Computed values

We ran r2SCAN+rVV10 on KBa₂SrPOTe (space group Imm2) and found that its V/N is 32 Å^3/atom. We ran DFT-HSE06 on TlPbZrTaO₆ (space group R3m) and found that its V/N is 14 Å^3/atom. We ran DFT-r2SCAN on Cu₂ZnTiSe₄ (space group P-42m) and found that its V/N is 22 Å^3/atom. When ScZr₄Ru₃ (space group P4/mmm) is calculated with DFT-PBEsol, the V/N is 18 Å^3/atom. When BaHCl (space group P4/nmm) is calculated with r2SCAN+rVV10, the V/N is 23 Å^3/atom. In the lab, it shows a volume of 23.29 Å³/atom (diffraction). When LuHfN2 (space group P4/mmm) is calculated with DFT-r2SCAN, the V/N is 12 Å^3/atom. We ran DFT-r2SCAN on BaTiO3 (space group Cmc21) and found that its V/N is 13 Å^3/atom. As measured, BaTiO3 (R3m) has a volume of 12.84 Å³/atom (diffraction). We ran DFT-r2SCAN on AlRhO₃ (space group R-3) and found that its V/N is 10 Å^3/atom. We ran DFT-r2SCAN on Ta2Mo2C3 (space group C2/m) and found that its V/N is 12 Å^3/atom. When Be₂Ge₅N₈ (space group Pnma) is calculated with DFT-r2SCAN, the V/N is 10 Å^3/atom. When Os4AlSi3 (space group P4/mmm) is calculated with DFT-PBEsol, the V/N is 13 Å^3/atom. We ran r2SCAN+U on Na₂CuTiO₄ (space group C2/m) and found that its V/N is 11 Å^3/atom. We ran DFT-r2SCAN on rock-salt CaSe (space group Fm-3m) and found that its V/N is 26 Å^3/atom. We ran DFT-r2SCAN on Be₆RuO₈ (space group P-42m) and found that its V/N is 8 Å^3/atom. We ran DFT-r2SCAN on LaGaN₂ (space group Pmmn) and found that its V/N is 14 Å^3/atom. We ran DFT-r2SCAN on BSb₃N (space group P2) and found that its V/N is 24 Å^3/atom.